When half-Heusler PtSbSc (F-43m) is calculated with optB88-vdW, the calculated electronic band gap is 0.6 eV.
When cubic AgCl6Cs2Tl is calculated with r2SCANh, the calculated electronic band gap is 0.8 eV. Experimentally, it has a band gap of 2.0 eV.
When Si4W3 (I4/mmm) (+1.12% shear deformation between [110] and [001]) is calculated with DFT-HSE06, the calculated electronic band gap is 0.0 eV.
We ran HISS on TiW3 (Fm-3m) and found that its calculated electronic band gap is 0.0 eV.
When Hf3S2Se2Te2 (P3m1) is calculated with DFT (LDA), the calculated electronic band gap is 0.0 eV.
When O2Si (P2_1/c) (-0.75% (100) biaxial strain) is calculated with DFT-HSE06, the calculated electronic band gap is 7.6 eV. Measurements on unstrained O2Si (phase not stated) find a band gap of 9.0 eV (indirect).
We ran DD-r2SCANH+SOC on Al4BrI3O4 (Cm) (with the lattice vectors of Sc4O4I3Br) and found that its calculated electronic band gap is 3.8 eV.
When SSeSi (Ima2) (+1% (010) biaxial strain) is calculated with r2SCAN+rVV10 (remark: doubtful: it relaxed to a cell whose proportions differ from the given one's by over 8%), the calculated electronic band gap is 2.5 eV.
When AlIn3N3P (P3m1) is calculated with r2SCAN+SOC, the calculated electronic band gap is 0.0 eV.
When Ga3AlPAs3 (Amm2) is calculated with DD-PBE0, the calculated electronic band gap is 1.5 eV.
When GaInSTe2 (Cc) (-0.5% (001) biaxial strain) is calculated with TPSSh, the calculated electronic band gap is 2.0 eV.
When Al2EuPdZn (Fmm2) is calculated with DFT-HSE06, the calculated electronic band gap is 0.0 eV.
When Ga2Li2Se3Te (C2) is calculated with r2SCAN0, the calculated electronic band gap is 3.9 eV.
When NaBiTe2 (R3m) is calculated with DFT (LDA), the calculated electronic band gap is 0.7 eV.
When Ge3N4 (P31c) (+1.2% biaxial strain in the (11-20) plane) is calculated with DFT (LDA), the calculated electronic band gap is 2.2 eV.
When MgSiSr (F-43m) is calculated with LMBJ, the calculated electronic band gap is 1.3 eV.
When Ag8ScTi (P4/m) is calculated with optB88-vdW, the calculated electronic band gap is 0.0 eV.
We ran DFT-r2SCAN on La2Al2S (C2/m) and found that its calculated electronic band gap is 0.0 eV.
When KLiMgTe2 (P3m1) is calculated with DFT-HSE06, the calculated electronic band gap is 2.7 eV.
We ran HSE06+D3 on SiBr4 (I-42m) (at 2 GPa) and found that its calculated electronic band gap is 5.3 eV.
When Cu4SnSiS6 (Cm) (-2.4% biaxial strain in the (001) plane) is calculated with DD-PBE0, the calculated electronic band gap is 1.1 eV. In experiments on unstrained Cu2Sn0.5Si0.5S3 (alloy, Cc), the band gap is 1.4 eV.
We ran DFT-HSE06 on AgAlTa2 (I4/mmm) and found that its calculated electronic band gap is 0.0 eV.
We ran r2SCAN-L on Al2SrTe4 (I422) (under biaxial strain of -2.25% in the (001) plane, other dimensions fixed) and found that its calculated electronic band gap is 1.7 eV.
We ran r2SCAN-L on Co2ZrGe2 (I4/mmm) (+1.6% biaxial strain in the (110) plane, other dimensions held) and found that its calculated electronic band gap is 0.0 eV.
When Li3BiSe4 (Cmmm) is calculated with DFT-HSE06, the calculated electronic band gap is 0.0 eV.
We ran DFT-HSE06 on Ba2ZrPbO6 (I4/m) and found that its calculated electronic band gap is 3.7 eV.
When cassiterite (O2Sn) (uniaxial strain ∥ [001]: +1.2%) is calculated with r2SCANh, the calculated electronic band gap is 2.5 eV. As measured, unstrained O2Sn (rutile, P42/mnm) has a band gap of 3.6 eV (single crystal).
When Ge5SSe2Te2 (R3m) is calculated with DFT-HSE06, the calculated electronic band gap is 0.4 eV.
We ran DFT-HSE06 on Au6Cs2SSe3 (Cm) (with the lattice vectors of Fr2Au6Se3S) and found that its calculated electronic band gap is 2.6 eV.
When Mo7W (Cmmm) is calculated with r2SCAN+D3(BJ)-ATM, the calculated electronic band gap is 0.0 eV.
We ran DFT-HSE06 on C2SiV3 (P6_3/mmc) and found that its calculated electronic band gap is 0.0 eV.
We ran B3LYP on C2CuN3 (Cmcm) (+1% (001) biaxial strain) and found that its calculated electronic band gap is 4.3 eV.